First-principles data

ordered In₀.₅Ga₀.₅N in R-3m, -3% isotropic strain within the (0001) plane / HSE06@PBE / calculated smallest direct gap 1.984 eV [observed: In0.5Ga0.5N (alloy, wurtzite, P63mc): band gap 1.75 eV (film, 295 K, optical absorption)]
C54 TiSi₂, +2% isotropic strain within the (001) plane / PBEsol / electrical resistivity at 300 K 12.6 micro-ohm cm [observed: unstrained TiSi2 (Fddd): resistivity 16.7 μΩ cm]
YGa₂ in P6/mmm / PBEsol / Debye temperature from elastic constants 370.1 K
Al in Fm-3m / r2SCAN / density of states N(E) averaged over approximately E_F ± 0.2 eV 0.349 states/eV per atom / average Fermi velocity 15.40 10⁵ m/s / G_VRH 45.07 GPa / VRH Young's modulus 116.3 GPa / elastic stiffness c11 144.8 GPa / elastic stiffness c12 66.65 GPa [observed: shear modulus 25.5 GPa (293 K, 99.99% purity), Young's modulus 68.9 GPa (wire), C11 108.2 GPa (fcc, single crystal, 298 K), C12 61.3 GPa (fcc)]
zinc blende CdTe in F-43m / PBEsol / conduction-band effective mass 0.06 m₀ [observed: electron mass 0.1 m_e (zincblende, 300 K)]
orthorhombic BaBr₂ in Pnma / HSE06@PBE / calculated smallest direct gap 5.347 eV
Sc₂SeN in P4/mmm / PBE / V/N 16.2 Å³/atom
B₃N₂As in I-4m2, -2% strain applied along the [100] axis / PBEsol / E(ε) − E(0) 5.727 meV/atom / uniaxial normal stress (compression negative) -11.27 GPa